DFT results

LDA run on TlSe-type TlS, at a pressure of 2 GPa finished: volume = 23.2 Å³ per atom [experiment: TlS (I4/mcm) at ambient pressure: volume = 25.76 Å³/atom (diffraction)]
mBJ run on SiGeO4 (P21/c), +2.25% biaxial strain in the (001) plane, other dimensions held finished: hole mass (harmonic mean over directions) = 1.614 m_e
GGA-PBE run on orthorhombic ordered AlP0.5As0.25Sb0.25 (Pmm2), +1.5% axial strain in the [001] direction finished: volume = 23.8 Å³ per atom
revTPSS run on anatase-type ZrO2 finished: calculated band gap = 4.01 eV [experiment: ZrO2 (monoclinic, P21/c): band gap = 5.83 eV (direct)]
GGA-PBEsol run on HfTaSe2Te2, atomically thin sheet finished: lattice constant a = 3.647 Å, lattice constant b = 6.330 Å, mean distance to the nearest neighbour = 2.668 Å, height between the outermost atoms = 3.449 Å
WC run on tetragonal Fe6CoNi5 (P4/mmm) finished: net magnetic moment = 1.67 μB per atom
GGA-PBEsol run on monoclinic ordered Ta1.5Nb0.5O5 (Cm), +1.5% biaxial strain parallel to (100) finished: volume = 14.0 Å³ per atom
AM05 run on rhombohedral Al (R-3m) finished: density of states within about 0.4 eV of the Fermi level = 0.241 states/eV per atom
GGA-PBE run on rhombohedral Ba4HfO6 (R-3c), +0.5% biaxial strain parallel to (0001) finished: energy relative to the unstrained cell = 0.375 meV/atom, mean in-plane stress, positive in tension = 0.765 GPa
GGA-PBEsol run on ZrTa2C3 (C2/c) (remark: doubtful: it includes the strain energy of another functional's geometry) finished: energy relative to the Immm order = -0.385 meV/atom
revPBE run on trigonal HfTaNbSe6 (P3m1) finished: density of states within about 0.2 eV of the Fermi level = 0.488 states/eV per atom
SevenNet-0 (machine-learned potential) run on PbSrTi2O6 (Fm-3m) finished: bulk modulus = 166 GPa
GGA-PBE run on trigonal HgMnS2 (P3m1), in the HgZnS2 lattice finished: mean distance to the nearest neighbour = 2.423 Å, mean distance from the Mn site to its 4 nearest neighbours = 2.413 Å
GGA-PBE run on CoRh (C2/m) finished: volume = 12.7 Å³ per atom
MEAM (force field) run on orthorhombic MnFeNi2 (Imm2), +1% biaxial strain parallel to (001) finished: volume = 11.7 Å³ per atom
r2SCAN+D3(BJ) run on tetragonal YOBiS2 (P4/nmm) finished: elastic constant C44 = 13.30 GPa, Poisson's ratio (Hill average) = 0.306, longitudinal speed of sound in a polycrystal = 4.412 km/s, transverse speed of sound in a polycrystal = 2.334 km/s, elastic Debye temperature = 280.7 K
GGA-PBE run on antifluorite K2Se, in the K2S lattice finished: mean distance to the nearest neighbour = 3.220 Å, mean distance from the Se site to its 8 nearest neighbours = 3.220 Å
GGA-PBE run on cubic Co (Fm-3m) finished: bulk modulus = 215 GPa [experiment: bulk modulus = 182 GPa (300 K)]
GGA-PBE run on tetragonal Fe2RhNi (P4/mmm), -1.5% axial strain in the [001] direction finished: calculated band gap = 0.00 eV
r²SCAN run on LiCu3In2 (P-3m1) (remark: doubtful: it includes the strain energy of another functional's geometry) finished: formation energy = 0.07 eV per atom
GGA-PBEsol run on wurtzite ZnO (P63mc) (remark: without LO-TO splitting) finished: highest zone-center phonon frequency = 532 cm⁻¹ [experiment: highest zone-centre phonon = 551.7 cm⁻¹ (single crystal, 10 K, inelastic neutron scattering)]
PBE+U run on σ-Ni2P2O7 (P21/c), biaxially strained by +2% in the (001) plane, cell otherwise fixed (remark: not the ground state) finished: largest spin moment on one atom = 1.761 μB
GGA-PBEsol run on rhombohedral ordered Si0.5Ge0.5 (R-3m), +1% axial strain in the [11-20] direction finished: calculated smallest direct gap = 0.365 eV
LDA run on monoclinic ZrSi5Ge5C (Cm) finished: density of states within about 0.4 eV of the Fermi level = 0.133 states/eV per atom
GGA-PBE run on trigonal Ti2Nb (P-3m1) finished: formation energy = 0.10 eV per atom
MACE-MPA-0 (machine-learned potential) run on monoclinic Pt3RuGe2Si2 (Pm) (remark: without LO-TO splitting) finished: highest zone-center phonon frequency = 354 cm⁻¹
HSE06@PBE run on monoclinic ordered H2Mg0.5Zn0.5O2 (C2/m) finished: calculated band gap = 5.00 eV
LDA run on monoclinic NaFeSn2O6 (C2/c), FM spin arrangement finished: net magnetic moment = 0.50 μB per atom
HSEsol run on YScTa2O8 (P2), +0.8% biaxial strain in the (001) plane finished: calculated band gap = 5.72 eV
PBE+D3(BJ) run on orthorhombic PdS2 (Pbca), +1% biaxial strain parallel to (001) finished: lattice constant a = 5.565 Å, lattice constant b = 5.632 Å, lattice constant c = 6.918 Å, density = 5.224 g/cm³, mean distance to the nearest neighbour = 2.165 Å, shortest distance from Pd to its first shell of neighbours = 2.354 Å [experiment: PdS2 (Pbca): a = 5.46, b = 5.541, c = 7.531 Å (powder, on the paper's own axes); unstrained PdS2 (Pbca): density = 4.91 g/cm³]
RPBE run on tetragonal Al2NP (P-4m2) finished: volume = 15.4 Å³ per atom
GGA-PBEsol run on tetragonal Mo3Co (P4/mmm) finished: volume = 14.2 Å³ per atom